Calculations on CaS2C2O6F6 in R-3, #148 (ε_biax = -1.2% in the (0001) plane) with PET-OMat-S+D3(BJ) (machine-learned potential) yield a volume of 15.1 A^3/atom. With PBEsol, we obtain for PbCd2Se2Te in P3m1, #156 a volume of 32.9 A^3/atom. Calculations on SnZn8Sr4GeSi6 in I-42m, #121 with PBEsol yield a volume of 19.4 A^3/atom. In the lab, GeS2 (I-42d) shows a volume of 22.88 Å³/atom (diffraction). Calculations on GeS2 in P42/nmc, #137 with MACE-MPA-0+D3(BJ) (machine-learned potential) yield a volume of 22.0 A^3/atom. With PBEsol, we obtain for CuAgPS4 in I-4, #82 (ε_biax = -0.75% in the (001) plane) a volume of 20.7 A^3/atom. With HSE06, we obtain for Ti3SbO2 in P-3m1, #164 (6 GPa) a volume of 12.2 A^3/atom. Calculations on Co3Al3Ti2 in R-3m, #166 with PET-OMat-S (machine-learned potential) yield a volume of 13.4 A^3/atom. Calculations on Mg2SrBa3Si4O14 in Cm, #8 (uniaxial strain ε = +2% along [010]) with PBEsol yield a volume of 15.0 A^3/atom. With SCAN, we obtain for KBrF2 in R-3m, #166 a volume of 23.1 A^3/atom. Calculations on Si4CSn2Ge in P1, #1 with r2SCAN yield a volume of 20.1 A^3/atom. With PBEsol, we obtain for GaIn5Sb6 in P3m1, #156 (2 GPa) a volume of 32.0 A^3/atom. With r2SCAN, we obtain for PbZnAu2La in P4/nmm, #129 a volume of 23.7 A^3/atom. With PBEsol, we obtain for Mn3BaO4 in Cmmm, #65 a volume of 14.5 A^3/atom. Calculations on C24H15NF6O8S8 in P-1, #2 with rVV10 yield a volume of 10.5 A^3/atom. With PBEsol, we obtain for GaZnFe4N2 in P-6m2, #187 (remark: doubtful: it relaxed to a cell whose proportions differ from the given one's by over 8%) a volume of 10.3 A^3/atom. Calculations on Sn2CoFe4 in R-3m, #166 (6 GPa) with PBEsol yield a volume of 12.9 A^3/atom. With r2SCAN, we obtain for A15 CoV3 (uniaxial strain ε = +2% along [110]) a volume of 12.4 A^3/atom. With PBEsol, we obtain for Pb2ScBiO6 in R-3 (-0.75% uniaxial strain along [0001]) a volume of 14.0 A^3/atom. With PET-MAD-S 1.6 (machine-learned potential), we obtain for Ga4Al3InAs6Sb2 in Cm a volume of 25.0 A^3/atom. Calculations on MoFeS4Cl in P4/nmm, #129 with rVV10 yield a volume of 24.8 A^3/atom. With SevenNet-l3i5+D3(BJ) (machine-learned potential), we obtain for PbCaBa in Pnma, #62 a volume of 38.0 A^3/atom. Calculations on V6OsCo in Pm-3 with r2SCAN yield a volume of 13.0 A^3/atom. With PBEsol, we obtain for AlZn2Au4 in I4/mmm, #139 a volume of 16.7 A^3/atom. Experiment gives unstrained Mg2GeO4 (Fd-3m) a volume of 10.01 Å³/atom (diffraction). With HSE06, we obtain for Mg2GeO4 in I-42d, #122 (ε_biax = -3% in the (001) plane) a volume of 11.8 A^3/atom.